DFT results

Compound & Symmetry & Theory & Result & measured \\
\hline
EuGa2As2O7 & R32 & r²SCAN & magnetization 0.42 T & - \\
tetragonal RuMnTaZr & P4mm & r²SCAN & absolute value of the nuclear quadrupole coupling constant of tantalum 45.3 MHz; highest zero-field quadrupole resonance frequency of the Ta nuclei 9.71 MHz; Mn-site V_zz 1.16 ×10²¹ V/m²; asymmetry parameter of the electric field gradient at Mn 0.00; absolute value of the nuclear quadrupole coupling constant of manganese 9.24 MHz; highest zero-field quadrupole resonance frequency of the Mn nuclei 2.77 MHz & - \\
Ba3ScU2O9 & Cm & r2SCAN+U & E_above_hull 26 meV per atom; mass per unit volume 7.37 g cm⁻³ & - \\
trigonal TiRbCsF₆ & P312 & r²SCAN & average atomic basin volume of cesium from Bader analysis 38.5 Å³; average atomic basin volume of rubidium from Bader analysis 26.2 Å³; average atomic basin volume of titanium from Bader analysis 6.5 Å³; average atomic basin volume of fluorine from Bader analysis 17.5 Å³ & - \\
KLuTa6Cl18 & R3 & r²SCAN & binding energy per atom relative to free atoms (SOC included) 4.55 eV atom⁻¹ & - \\
tetragonal SnPdCu₂S₄ & I4̄2m & r²SCAN & unsigned on-site spin magnetic moment (Pd, w/ SOC) 0.20 μB; net spin magnetisation including spin-orbit coupling 0.57 μB per formula unit & - \\
NaCaHgSb & F-43m & r2SCAN+rVV10 & shear modulus G 24.5 GPa; elastic modulus 59.9 GPa; Poisson's coefficient ν 0.22; mass per unit volume 6.04 g cm⁻³; bulk modulus 36.1 GPa; Ranganathan–Ostoja-Starzewski anisotropy index 0.11 & - \\
monoclinic Ti₆Ca₂O₁₁N₂ & Cm & r²SCAN & E(VB) − E(VB−1) 0.14 eV & - \\
rhombohedral AlAu₄Y₂ & R3̄m & r²SCAN & unscreened Drude plasma energy 3.90 eV; lowest bare plasma energy over all polarisations 3.38 eV; energy of the lowest plasmon mode 12.47 eV; Q_LSP (−ε′/ε″) at 633 nm 0.26; solar absorptance of an opaque sample 41 %; T_lum (film thickness 10 nm) 35 % & - \\
monoclinic OsBrCl₃ & P2₁/c & r2SCAN+rVV10 & computed minimum direct band gap 0.74 eV; computed E_gap with SO coupling 0.68 eV & - \\
cubic Mg₂₄Dy₅ & I4̄3m & r²SCAN & σ_abs/V for a small spherical nanoparticle in water at λ = 400–700 nm 14 μm²/μm³; σ_abs/V for a small spherical nanoparticle in water at λ = 700–1350 nm 3.6 μm²/μm³ & - \\
cubic As₄O₆ & - & r2SCAN+rVV10 & cell volume per atom 16.3 Å³/atom & volume 16.98 Å³/atom (diffraction) \\
rhombohedral TiBaF₆ & R3̄m & r²SCAN & average Bader charge of Ba 1.79 e; average Bader charge of Ti 2.54 e; average Bader charge of F -0.72 e & - \\
MgTi11O20 & Pm & r2SCAN+U & electron effective mass 21.00 m_e & - \\
trigonal GaSrSiH & P3m1 & r2SCAN shifted to the HSE06 gap & computed energy difference ΔE (absorption onset minus band gap) 0.77 eV; direct absorption onset at α = 10 μm⁻¹ 2.16 eV; direct-transition absorption coefficient α(589 nm) 7.0 per μm; ideal solar cell efficiency for a 0.5 μm thick absorber with direct absorption only 12.7 % & - \\
CsCl-type CsF & - & r²SCAN & shear modulus G 11.5 GPa; elastic modulus 30.7 GPa; Poisson's coefficient ν 0.34; mass per unit volume 5.25 g cm⁻³; bulk modulus 31.4 GPa; Ranganathan–Ostoja-Starzewski anisotropy index 11 & CsF (Fm-3m): Poisson's ratio 0.318 (Voigt-Reuss-Hill average of Haussühl's measured elastic constants), density 4.64 g/cm³ (single crystal), bulk modulus 25 GPa (295 K, average of room-temperature measurements in Landolt-Börnstein); CsF (NaCl structure, Fm-3m): shear modulus 9.61 GPa (polycrystal, 298 K, Voigt-Reuss-Hill average of single-crystal constants, from single-crystal elastic constants), Young's modulus 25.41 GPa (polycrystal, 298 K, Voigt-Reuss-Hill average of single-crystal constants, from single-crystal elastic constants) \\